First-principles data

Compound & Space group & Case & measured & Functional & net magnetic moment μ [μ_B/atom] \\
\hline
TiFe2Al & P4/mmm & under biaxial strain of -2.25% in the (100) plane, other dimensions fixed & unstrained TiFe2Al (phase not stated): saturation moment per atom 0.0275 μB (4.2 K) & WC & 0.00 \\
Mn2CoGe & P4/mmm & - & Mn2CoGe (F-43m): saturation moment per atom 0.7475 μB (polycrystal, 5 K, SQUID) & PBEsol+SOC & 1.29 \\
CuBi2PtO6 & R3 & - & - & WC & 0.08 \\
Ba2SrIrO6 & Fm-3m & - & - & LDA & 0.23 \\
MnRhAs & P-62m & up-up-down magnetic order & - & rMS-RPBEl & 0.38 \\
Cs2MoOCl5 & I4mm & - & - & r2SCAN & 0.11 \\
Sr2CoOsO6 & I4/m & - & - & PBEsol & 0.42 \\
Li2EuGeS4 & I-42m & +0.75% biaxial strain in the (100) plane & - & HSE06 & 0.88 \\